When La2Bi (I4/mmm) is calculated with PBE, the lattice parameter a is 4.718 angstrom and the lattice constant c is 18.57 angstrom.

We ran PBE on CsCl-type CoSi (Pm-3m) and found that its lattice parameter a is 2.784 angstrom, its calculated density is 6.694 g/cm3, its mean nearest-neighbor separation is 2.411 angstrom and its shortest nearest-neighbor distance is 2.411 angstrom. When CoSi (cubic, P213) is measured, the density is 6.6 g/cm³.

We ran PBEsol on Ga replacing Sb in rock-salt SnSb (Fm-3m) (1 of 16 replaced) and found that its lattice parameter a is 6.070 angstrom, its mean dopant–neighbour distance over the 6 closest atoms is 2.965 angstrom and its change in average atomic volume is -1.023 %.

We ran PBEsol on Na2PS3 (C2/m) and found that its lattice parameter a is 6.733 angstrom, its b-axis length is 11.12 angstrom, its lattice constant c is 7.516 angstrom, its calculated density is 2.131 g/cm3, its mean nearest-neighbor separation is 2.304 angstrom and its β (conventional cell) is 106.5 deg. In experiments on Na2PS3 (C2/m), a = 6.736, b = 11.2, c = 7.531 Å (293 K, powder X-ray diffraction, on the paper's own axes).

When Zr2TaC3 (I4/mmm) is calculated with PBEsol, the lattice parameter a is 3.246 angstrom, the lattice constant c is 13.75 angstrom, the calculated density is 9.155 g/cm3, the mean nearest-neighbor separation is 2.253 angstrom and the shortest nearest-neighbor distance is 2.227 angstrom.

When Lu2YN3 (Immm) is calculated with PBE, the lattice parameter a is 3.401 angstrom, the b-axis length is 4.813 angstrom and the lattice constant c is 10.21 angstrom.

We ran r2SCAN on O3-KCrS2 and found that its lattice parameter a is 3.648 angstrom, its lattice constant c is 21.25 angstrom, its calculated density is 3.157 g/cm3, its mean nearest-neighbor separation is 2.617 angstrom and its shortest nearest-neighbor distance is 2.455 angstrom. Experiment gives it a = 3.618, c = 21.16 Å (CsCl2I type).

When CdZnSn2O6 (R3) is calculated with PBE, the lattice parameter a is 5.478 angstrom and the lattice constant c is 14.70 angstrom.

When cubic NbC is calculated with PBEsol, the lattice parameter a is 4.447 angstrom. Experiment gives it a = 4.47 Å (face centered cubic).

We ran PBEsol on Ge replacing Sn (site 1 of 2) in HfSn2SiO8 (Cmm2) (1 of 8 replaced) and found that its lattice parameter a is 6.519 angstrom, its b-axis length is 6.559 angstrom, its lattice constant c is 6.129 angstrom, its mean dopant–neighbour distance over the 6 closest atoms is 1.950 angstrom and its change in average atomic volume is -1.435 %.

When Cu3TaSe3S (R3m) is calculated with PBEsol, the lattice parameter a is 7.806 angstrom and the lattice constant c is 9.811 angstrom.

We ran r2SCAN on Nb replacing Ta (site 3 of 3) in Hf2ZrTa3N6 (P3m1) (8.33% Nb-doped) and found that its lattice parameter a is 3.042 angstrom, its lattice constant c is 16.66 angstrom, its mean dopant–neighbour distance over the 6 closest atoms is 2.236 angstrom and its change in average atomic volume is 0.056 %.